Calculated properties

DFT (PBEsol) run on V7Ir intermetallic (space group Im-3m) finished: formation energy from the elements = -0.3 eV per atom
TM run on Ti3MoCo4 (space group R-3m) (remark: doubtful: it includes the strain energy of another functional's geometry) finished: formation energy from the elements = -0.2 eV per atom
r2SCAN meta-GGA run on MgZrGa6 (space group Cm) finished: formation energy from the elements = -0.2 eV per atom
MACE-MPA-0 (machine-learned potential) run on Hf3SnSe7Te (space group P3m1) (remark: doubtful: it includes the strain energy of another functional's geometry) finished: formation energy from the elements = -1.1 eV per atom
r2SCAN meta-GGA run on CsKCa2As2 (cesium potassium calcium arsenide) (space group P4mm) finished: formation energy from the elements = -1.0 eV per atom
LAK run on TaTiRu2 intermetallic (space group P4/mmm) (remark: doubtful: it includes the strain energy of another functional's geometry) finished: formation energy from the elements = -0.6 eV per atom
MACE-MPA-0 (machine-learned potential) run on Pb2AlGaSn2H2 (space group P3m1) finished: formation energy from the elements = 0.1 eV per atom
PET-OMat-S (machine-learned potential) run on RhCo6Al intermetallic (space group P-6m2) finished: formation energy from the elements = -0.1 eV per atom
HSE06 hybrid DFT run on Ta6InSn intermetallic (space group Pm-3) (remark: doubtful: it includes the strain energy of another functional's geometry) finished: formation energy from the elements = 0.0 eV per atom
DFT (PBEsol) run on Sn3Ge5S8 (space group Cm), Cm order with 12% unlike pairs finished: formation energy from the elements = -0.4 eV per atom
PET-OMat-S (machine-learned potential) run on V3Nb2Al intermetallic (space group P4/mmm) finished: formation energy from the elements = 0.0 eV per atom
DFT-LDA run on Ca3MgZn2N2Bi2 (space group Pm) (remark: doubtful: it includes the strain energy of another functional's geometry) finished: formation energy from the elements = -0.7 eV per atom
AM05 run on Pt3PdNi4 intermetallic (space group Pmm2) (remark: doubtful: it includes the strain energy of another functional's geometry) finished: formation energy from the elements = 0.0 eV per atom
rev-vdW-DF2 run on TiTaMo4 (space group F-43m) (remark: doubtful: it includes the strain energy of another functional's geometry) finished: formation energy from the elements = 0.0 eV per atom
DFT-LDA run on Lu2AlSi2 (space group Immm) (remark: doubtful: it includes the strain energy of another functional's geometry) finished: formation energy from the elements = -0.7 eV per atom
HSE06 hybrid DFT run on RbInS2 (rubidium indium sulfide) (space group R-3m) (remark: doubtful: it includes the strain energy of another functional's geometry) finished: formation energy from the elements = -1.0 eV per atom
DFT-LDA run on Co3Rh5 intermetallic (space group P4/mmm) (remark: doubtful: it includes the strain energy of another functional's geometry) finished: formation energy from the elements = 0.1 eV per atom
DFT (PBEsol) run on CsTaBr6 (cesium hexabromotantalate(V)) (space group C2/m) finished: formation energy from the elements = -1.3 eV per atom
r2SCAN meta-GGA run on Ru3Co (space group Imm2) finished: formation energy from the elements = 0.1 eV per atom
HSE06 hybrid DFT run on Sr2SiS4 (space group Ama2) (remark: doubtful: it includes the strain energy of another functional's geometry) finished: formation energy from the elements = -1.7 eV per atom
MACE-MPA-0 (machine-learned potential) run on Zr8CoNiGa2 (space group P422) finished: formation energy from the elements = -0.4 eV per atom
HSE06 hybrid DFT run on LaCuAuGe2 (space group I-4m2) finished: formation energy from the elements = -0.7 eV per atom
rev-vdW-DF2 run on SnO (tin(II) oxide) (space group Pmn21) finished: formation energy from the elements = -1.4 eV per atom [experimental value: SnO (P4/nmm): formation enthalpy = -285.8 kJ/mol (298 K, Barin thermochemical tables)]
r2SCAN+SOC run on Au2AsSe (space group R-3m) (remark: doubtful: it includes the strain energy of another functional's geometry) finished: formation energy from the elements = 0.1 eV per atom